- BiGe₂SbSe₅ (space group P3m1, no. 156): DFT (LDA) (remark: doubtful: the gap is so narrow that the bands may be crossed or inverted) calculated bandgap energy 0.13 eV
- HfGeSi2O8 (space group I-4m2), +2% biaxial strain in the (110) plane: HSE06@PBE calculated bandgap energy 2.97 eV
- ScTaB₂ (space group Pmn2₁, no. 31), -0.75% uniaxial strain along [010]: DFT (PBEsol) V/N 11.8 Å³/atom
- ferroelectric LiNbO₃ (space group R3c, no. 161), -1.6% uniaxial strain along [0001]: DFT (PBEsol) lowest zone-center optical phonon frequency (negative if imaginary) 147.4 1/cm, mean clamped-ion dielectric constant 5.535, isotropically averaged refractive index n(λ → ∞) 2.353, linear birefringence (e-ray index minus o-ray index) -0.049; vs experimental value: unstrained LiNbO3 (R3c): electronic permittivity 4.5 (single crystal, at 1060 nm, square of refractive index at 1.06 um), refractive index 2.2 (at 1550 nm), size of the birefringence 0.09 (single crystal, at 589 nm)
- HfSnSe4 (space group P2/m), at 4 GPa: PBE+D3(BJ) electronic density of states near the Fermi level (within about 0.2 eV) 0.200 states/eV per atom
- FeWSn₂ (space group P2₁, no. 4), +0.8% biaxial strain in the (010) plane: DFT (PBEsol) calculated bandgap energy 0.00 eV
- HgZn₂O₃ (space group R3, no. 146): DFT (PBEsol) lattice parameter along the a axis 5.779 Å, c-axis lattice parameter 16.74 Å, crystallographic density D_x 7.803 g/cm3, mean nearest-neighbour (NN) spacing 2.008 Å, shortest Hg nearest-neighbour distance 2.177 Å, longest Hg bond length in the first coordination shell 2.286 Å
- BaTiO3 (space group Amm2), +3.6% biaxial strain in the (001) plane: DFT (LDA) V/N 13.0 Å³/atom; vs experimental value: unstrained BaTiO3 (Amm2): volume 12.85 Å³/atom (diffraction)